Lattice constant c: theory against experiment

NiAs2O6 (P-31m)
- calculated, GGA-PBE: 4.482 Å
- calculated, GGA-PBEsol: 4.387 Å
- lab: 4.435 Å (neutron powder diffraction)

defect chalcopyrite HgGa2Te4
- calculated, r²SCAN: 11.88 Å
- calculated, GGA-PBEsol: 11.8 Å
- lab: 12.01 Å (tetragonal defect chalcopyrite type)
- lab: 12.037 Å (tetragonal defect chalcopyrite type)

AuCuSn2 (P-3m1)
- calculated, GGA-PBE: 5.335 Å
- calculated, GGA-PBEsol: 5.234 Å
- lab: 5.269 Å (single crystal, X-ray diffraction)

LaMo6Se8 (R-3)
- calculated, r²SCAN: 12.07 Å
- calculated, GGA-PBE: 12.11 Å
- lab: 12 Å (rhombohedral, hexagonal axes)

BaCo2As2O8 (R-3)
- calculated, PBE+U: 24.1 Å
- calculated, GGA-PBE: 24.5 Å
- lab: 23.25 Å (4.2 K)
- lab: 23.491 Å
- lab: 23.491 Å (trigonal honeycomb, hexagonal setting, powder XRD)

hexagonal Laves phase HfFe2
- calculated, GGA-PBE: 8.021 Å
- calculated, r²SCAN: 8.103 Å
- calculated, GGA-PBEsol: 7.913 Å
- lab: 8.137 Å (MgZn2 type (C14))

wurtzite CdS
- calculated, GGA-PBEsol: 6.721 Å
- calculated, PBE0: 6.768 Å
- calculated, LDA: 6.659 Å
- lab: 6.71 Å (hexagonal)
- lab: 6.714 Å
- lab: 6.74 Å (wurtzite, 300 K)
- lab: 6.72 Å (wurtzite, 298 K)

NpAsTe (P4/nmm)
- calculated, GGA-PBEsol: 8.694 Å
- lab: 8.982 Å (ZrSiS type)

hcp Y (P63/mmc)
- calculated, r²SCAN: 5.7 Å
- calculated, PBE0: 5.881 Å
- calculated, GGA-PBE: 5.676 Å
- lab: 5.73 Å (293 K)

ScCl (R-3m)
- calculated, r2SCAN+D3(BJ): 26.23 Å
- calculated, PBE+D3(BJ): 26.35 Å
- lab: 26.71 Å (single crystal, X-ray diffraction)

AgGaP2Se6 (P-31c)
- calculated, r2SCAN+D3(BJ): 13.37 Å
- calculated, HSE06+D3: 13.65 Å
- lab: 13.32 Å (diffraction)

EuIr2Ge2 (I4/mmm)
- calculated, GGA-PBE: 10.58 Å
- calculated, GGA-PBEsol: 10.44 Å
- lab: 10.543 Å (CeAl2Ga2 type)

SrAuSb (P63/mmc)
- calculated, r²SCAN: 8.796 Å
- calculated, GGA-PBEsol: 8.629 Å
- lab: 8.696 Å (single crystal, powder XRD)
- lab: 8.696 Å (diffraction)

D023-ZrGa3
- calculated, r²SCAN: 17.44 Å
- calculated, GGA-PBE: 17.57 Å
- calculated, GGA-PBEsol: 17.32 Å
- lab: 17.439 Å (D023)

GdTl9Te6 (I4/m)
- calculated, PBE+U: 13.58 Å
- calculated, GGA-PBEsol: 13.02 Å
- lab: 13.066 Å (295 K, powder X-ray diffraction)

ErAu2 (I4/mmm)
- calculated, r²SCAN: 8.932 Å
- calculated, PBE0: 8.968 Å
- calculated, LDA: 8.775 Å
- lab: 8.92 Å (diffraction)
- lab: 8.932 Å (CaC2 type)